Calculated properties

crystal; symmetry; system; theory; average volume per atom [Å^3/atom]; experimental value
hexagonal caesium magnesium chloride; -; -; r²SCAN; 28.6; -
TaW2N5; P21/c; -; r²SCAN; 10.7; -
epsilon-SnAg3; Pmmn, no. 59; -; r2SCAN+rVV10; 18.4; volume 18.49 Å³/atom (diffraction)
rhombohedral RhAlO3; R-3, no. 148; spin polarization neglected; r2SCAN+U; 9.6; -